Simulation summary

According to r2SCAN, orthorhombic CHfMg2N4Ti2 [Immm] has a formation energy of -1.41 eV/atom.

According to HSE06, monoclinic LaO9Ta3 [P21/m] has a calculated band gap of 4.69 eV. Experiment gives LaO9Ta3 (perovskite) a band gap of 3.87 eV.

According to r2SCAN, the (211) facet of orthorhombic HoPd2Si [Pnma] has a surface energy of 1.47 J/m2.

At the r²SCAN, with faces that a learned potential relaxed and DFT didn't level, orthorhombic BC7K [Pmmm] shows a formation energy of a 5 nm particle, from slabs that a learned potential relaxed and DFT didn't of 0.038 eV per atom.

At the r2SCAN level, rhombohedral Ge7Na8O12Sn [R3] shows a volume of 14.8 Å³/atom.

At the HSEsol level, BaTiO3 [P-1] shows a volume of 17.2 Å³/atom. In experiments on BaTiO3 (R3m), the volume is 12.84 Å³/atom (diffraction).

According to r²SCAN+rVV10, the (0001) surface of Li2Ti5B12 [R-3m] has a work function of 2.86 eV.

At the r2SCAN level, the (100) facet of cubic Al8Fe5 [I-43m] shows a surface energy of 1.64 J/m2.

According to r2SCAN, orthorhombic BiLuNiPt2Sn2Zr2 [C2221] has a magnetic moment of 0.00 μB/atom.

At the r2SCAN level, tetragonal Eu3H10Ru2 [P-4m2] shows a density of 5.67 g/cm³, an energy above competing phases of 180 meV/atom, a cohesive energy of 3.27 eV/atom and a states at Fermi level of 0.75 per eV per atom.

According to r2SCAN, LiAg24Ca7F48 [P1] has a formation energy of -2.04 eV/atom.

At the r2SCAN level, orthorhombic FGa3O4 [Pnnm] shows a volume of 13.0 Å³/atom.

At the r2SCAN level, tetragonal CsN16Sc16 [P-42m] shows a magnetic moment of 0.00 μB/atom.

According to r²SCAN+U, monoclinic CrGa3O6 [P21/m] has a bulk modulus of 183 GPa.

According to r2SCAN, the (010) facet of monoclinic Ge2S8Sc8Th [C2] has a surface energy of 0.88 J/m2.

According to r2SCAN, hexagonal B64Hf15Mg15NaV [P6/mmm] has a volume of 9.8 Å³/atom.